We ran PBEsol on monoclinic (P21/c) HfO2 with Sr on 3.12% of the cation sites and compensating vacancies on 1.56% of the O sites (clamped to the polar phase's (001) plane at 0% biaxial strain, in its own lowest orientation, one quasi-random Hf31SrO63 cell) (remark: not checked against measurements) and found that its mean static relative permittivity at constant strain is 18.3, its out-of-plane static permittivity at fixed strain, long axis along the film normal and twofold axis in plane is 15.6, its average high-frequency dielectric constant ε<sub>∞</sub> is 4.92, its lowest principal static dielectric constant at constant strain is 15.2, its intermediate principal value of the clamped static dielectric tensor is 19.7 and its largest principal low-frequency dielectric constant, clamped (fixed strain) is 20.1.
When antipolar orthorhombic (Pbca) HfO2 with V on 3.12% of the cation sites and N on 1.56% of the anion sites (stress-free, one quasi-random Hf31VO63N cell) is calculated with PBEsol (remark: not checked against measurements), the shortest axis of the pseudocubic unit cell is 4.980 Å, the intermediate pseudocubic lattice parameter is 5.039 Å and the longest pseudocubic axis is 5.210 Å.
When H<sub>3</sub>PO<sub>4</sub>(aq) + SiF<sub>2</sub>(OH)(OSiH<sub>3</sub>)(aq) → SiF<sub>2</sub>(OH)(OP(O)(OH)<sub>2</sub>)(aq) + SiH<sub>3</sub>(OH)(aq) (un-ionized molecules at 1 M in pure water, without explicit solvation) is calculated with PBE0-D3(BJ)/SMD//B3LYP-D4 (remark: checked against only a few measurements), the ΔG<sub>rxn</sub> at 25 °C is 22.6 kJ mol⁻¹.
When Ca2Pt2Ge (C2/c) (r2SCAN structure, axes b < c < a) is calculated with HSE06, the ρ·λ (constant-MFP model, with ρ taken as 3/Tr σ) is 19.2 ×10⁻¹⁶ Ω m².
When the reaction N(g) → N(surface) on Al(110) surface carrying 2.2 adsorbed nitrogen atoms per nm², with no termination before adsorption (0.90 nm² surface cell) is calculated with rev-vdW-DF2//r2SCAN+rVV10 (remark: r2SCAN+rVV10 missed its lab check; a rebuilt layer, which a real surface needn't reach), the coverage-averaged reaction energy, 0 → this coverage is -6.64 eV.
When polar Pca2₁ orthorhombic Hf<sub>0.5</sub>Zr<sub>0.5</sub>O<sub>2</sub> ((011) layer strained biaxially by +2%, random alloy modelled by a single Hf<sub>16</sub>Zr<sub>16</sub>O<sub>64</sub> SQS, no domain walls, long axis as 1 and polarization direction as 3, fluorite taken as the nonpolar reference) is calculated with LDA (remark: not checked against measurements), the elastic stiffness C<sub>11</sub> is 341 GPa, the elastic stiffness C<sub>22</sub> is 373 GPa, the elastic stiffness C<sub>33</sub> is 368 GPa, the elastic stiffness C<sub>23</sub> is 119 GPa, the elastic stiffness C<sub>13</sub> is 98 GPa and the elastic stiffness C<sub>12</sub> is 130 GPa.
We ran rev-vdW-DF2 on CHCHO* on Ir(111) and found that its shortest C-Ir distance (adsorbate C, surface Ir) is 2.12 Å, its shortest O-Ir distance (adsorbate O, surface Ir) is 2.08 Å, its intra-adsorbate C–H bond length is 1.10 Å, its C–C bond length in the adsorbate is 1.43 Å and its intra-adsorbate C–O bond length is 1.27 Å.
Measurements on CuBi (Pmma) find a = 5.189, b = 4.231, c = 7.867 Å (orthorhombic, Co2InTb type, 100 K, Pmma setting, synchrotron powder XRD, on the paper's own axes). When orthorhombic CuBi (Pmma, No. 51) (c > a > b) is calculated with r2SCAN (remark: without dispersion, so weakly bound layers or chains may lie too far apart), the unit-cell edge length a is 5.141 Å, the b-axis lattice constant is 4.243 Å and the unit-cell edge length c is 8.249 Å.
When the initial uptake of tricarbonyl(trimethylenemethane)ruthenium after the inhibitor aniline (100 Pa; a full layer wherever it stays) on bare W(110) as against amorphous SiO<sub>2</sub> with 4.1 × 10¹⁴ OH/cm² (p<sub>precursor</sub> = 10 Pa) is calculated with transition-state theory on rev-vdW-DF2//r2SCAN+rVV10 (no better than guessing on published processes) (remark: this method missed its lab check on sticking probabilities; first steps on ideal surfaces, not a film's selectivity; one patch of a glass that a learned potential made; the reference surface relaxed to a lower form; the slab has a lower form; this approach missed its lab check on selectivity; uptake on W(110) may be too high), the log10(R_W(110)/R_SiO<sub>2</sub>) for uptake at 150 °C is 8.7.
We ran r2SCAN+rVV10 on TiBr<sub>4</sub> on H-covered Ru(0001) (θ_H = 1 ML, fcc hollows) (associative (non-dissociative) adsorption at 0.99 nm⁻²) (remark: not checked against measurements) and found that its ΔE<sub>ads</sub> (negative means binding) is -0.58 eV.
We ran rev-vdW-DF2 on Ru/graphene (single adatom) (without surface reaction) (remark: the same calculation in r2SCAN+rVV10 missed its lab check) and found that its atomic binding energy to the surface, referenced to the atom in vacuum (positive if bound) is 1.83 eV.
We ran transition-state theory on rev-vdW-DF2//r2SCAN+rVV10 (no better than guessing on published processes) on the initial uptake of ZrCl4 after the inhibitor butanethiol (100 Pa; a layer with a one-molecule gap in each cell wherever it stays) on clean TiN(100) vs. a-SiO<sub>2</sub> with 4.1 OH/nm² (p<sub>precursor</sub> = 10 Pa) (remark: this method missed its lab check on sticking probabilities; first steps on ideal surfaces, not a film's selectivity; one patch of a glass that a learned potential made; the slab has a lower form; this approach missed its lab check on selectivity; uptake on TiN(100) is rough) and found that its log₁₀ of the uptake selectivity ratio, TiN(100) over SiO<sub>2</sub>, at 150 °C is -16.9, its log₁₀ of the uptake selectivity ratio, TiN(100) over SiO<sub>2</sub>, at 250 °C is -14.3 and its log₁₀ of the uptake selectivity ratio, TiN(100) over SiO<sub>2</sub>, at 350 °C is -12.2.